DFT results

crystal & space group & theory & volume [Å³/atom] & expt. \\
\hline
triclinic W2CuYO8 & P-1, no. 2 & DFT-PBEsol & 13 & W2CuYO8 (P1): volume 12.59 Å³/atom (diffraction) \\
rhombohedral InPd3NiGd & R3m, no. 160 & DFT-PBEsol & 17 & - \\